Calculated properties

Ba8Te3SeH8 [C2/m] / HSE06 / calculated band gap E$_g$: 2.46 eV
orthorhombic SiCl$_3$At [Pmn2$_1$] / rev-vdW-DF2 / calculated minimum direct band gap: 3.384 eV
InB5PSb5 [P3m1] / r2SCAN / V/N: 19.8 Å3/atom
orthorhombic ordered PbS0.25Se0.25Te0.5 [Imma, no. 74] / r2SCAN / direction-averaged hole mass m$_h$ (harmonic mean): 0.132 m_e
Pt [Fm-3m] / GFN1-xTB (tight binding) / c$_{11}$: 194.8 GPa / c$_{12}$: 193.9 GPa / c$_{44}$: -32.93 GPa [experiment: C11 = 346.7 GPa (fcc, 298 K), C12 = 245.8 GPa (single crystal, 300 K, inelastic X-ray scattering), C44 = 73.4 GPa (single crystal, 300 K, inelastic X-ray scattering)]
NiAs-type IrSn [P6$_3$/mmc], under 12 GPa pressure / r2SCAN / V/N: 18.3 Å3/atom [experiment: IrSn (P63/mmc) at ambient pressure: volume = 19.05 Å³/atom (diffraction)]
orthorhombic Ni$_2$Au$_2$Sn$_3$ [Amm2] / LDA / formation energy: -0.04 eV atom⁻¹
IrPtAg2Al4 [P4mm] / MS-PBEl / electronic density of states near the Fermi level (within about 0.2 eV): 0.292 states/eV per atom
V2MoPb [Ama2] / LDA / electronic density of states near the Fermi level (within about 0.2 eV): 0.612 states/eV per atom
hexagonal SrOs$_2$O$_6$ [P6$_3$/mcm] / PBEsol / polycrystalline shear modulus in the Voigt-Reuss-Hill approximation: 31.99 GPa / VRH-averaged elastic modulus E: 86.85 GPa / c$_{11}$: 195.0 GPa / c$_{12}$: 132.6 GPa / c$_{13}$: 62.95 GPa / c$_{33}$: 101.5 GPa
orthorhombic Lu$_2$SSe$_2$ [Immm] / r2SCAN0 / calculated minimum direct band gap: 3.252 eV
rhombohedral NiTiO$_3$ [R32], biaxially strained by -1.5% in the (0001) plane / r2SCAN (remark: not the ground state) / net magnetization: 0.40 μB/atom [experiment: unstrained NiTiO3 (R-3): saturation moment per atom = 0.446 μB (in a saturating field, 1.5 K, pulsed-field magnetisation)]
orthorhombic Fe$_2$AlB$_2$ [Cmmm] / MS-PBEl / V/N: 9.1 Å3/atom [experiment: volume = 9.28 Å³/atom (diffraction)]
orthorhombic BaCaAl$_4$Se$_4$Te$_4$ [C222], ε = +1.5% along [010], all other strain components zero / HSE06 / calculated minimum direct band gap: 3.306 eV
monoclinic TaMo$_6$Cr [C2/m], ordered Cmmm structure / r2SCAN / electronic density of states near the Fermi level (within about 0.4 eV): 0.547 states/eV per atom
tetragonal CrPd$_{12}$Zn$_3$ [P4/mmm] / PET-OMat-S (machine-learned potential) / polycrystalline shear modulus in the Voigt-Reuss-Hill approximation: 37.19 GPa / VRH-averaged elastic modulus E: 102.0 GPa / c$_{11}$: 154.0 GPa / c$_{12}$: 121.4 GPa / c$_{13}$: 122.5 GPa / c$_{33}$: 150.8 GPa
Cd3SeTe2 [I4/mmm] / PBEsol / crystallographic density D$_x$: 7.263 g/cc / average nearest-neighbor distance ⟨d$_{NN}$⟩: 2.869 Å / cell parameter a: 4.153 Å / c-axis length: 17.80 Å / average Cd-site bond length (6 nearest neighbors): 2.948 Å
MgNb5O12 [C2] / PBEsol+DMFT (remark: doubtful: a missing or small moment may come from starting with too little spin, or none) / calculated band gap E$_g$: 0.00 eV
Ga2O3 [C2/m] / r2SCAN / calculated band gap E$_g$: 1.74 eV [experiment: Ga2O3 (β, monoclinic): band gap = 4.6 eV (direct, approximate)]
monoclinic Li$_2$Sn$_3$GeTe$_6$ [C2/m] / SOGGA (remark: doubtful: it includes the strain energy of another functional's geometry) / formation energy: -0.39 eV atom⁻¹
cubic LiNbCoAl [F$\bar{4}$3m] / r2SCAN / calculated band gap E$_g$: 0.67 eV
rhombohedral Al$_2$B$_3$N$_3$Sb$_2$ [R3m] / LDA / electronic density of states near the Fermi level (within about 0.2 eV): 0.212 states/eV per atom
rhombohedral Ca$_2$ZnSO$_6$ [R$\bar{3}$] / MACE-MPA-0 (machine-learned potential) / polycrystalline shear modulus in the Voigt-Reuss-Hill approximation: 46.89 GPa / VRH-averaged elastic modulus E: 126.8 GPa / isotropic Poisson ratio (VRH): 0.352 / longitudinal wave velocity of the polycrystalline aggregate: 6.882 km/s / shear sound speed (polycrystalline): 3.288 km/s / Debye temperature (elastic): 503.2 K
tetragonal Y$_3$Cu$_2$Au [P4/mmm] / PET-OMat-S (machine-learned potential) / V/N: 21.8 Å3/atom